Benchmark for CuWO4 (P-1)

### Formation energy
| source | value | notes |
|---|---|---|
| PBE | -1.586 eV/atom | calculated |
| r²SCAN+U | -1.696 eV/atom | calculated |
| r2SCAN | -1.753 eV/atom | calculated |
| expt. | -1105 kJ/mol, or -1.9088 eV/atom | formation enthalpy, 298 K |

### Highest zone-center phonon (calculated without LO-TO splitting)
| source | value | notes |
|---|---|---|
| r2SCAN | 954 cm⁻¹ | calculated |
| expt. | 905.9 cm⁻¹ | single crystal, Raman scattering |
| expt. | 906 cm⁻¹ | single crystal, Raman scattering |

### Density
| source | value | notes |
|---|---|---|
| r²SCAN+U | 7.09 g/cm³ | calculated |
| r2SCAN | 7.09 g/cm³ | calculated |
| PBE | 7.26 g/cm³ | calculated |
| expt. | 7.5 g/cm³ | 298 K |
| expt. | 7.79 g/cm³ | distorted wolframite, single crystal, X-ray density, X-ray diffraction |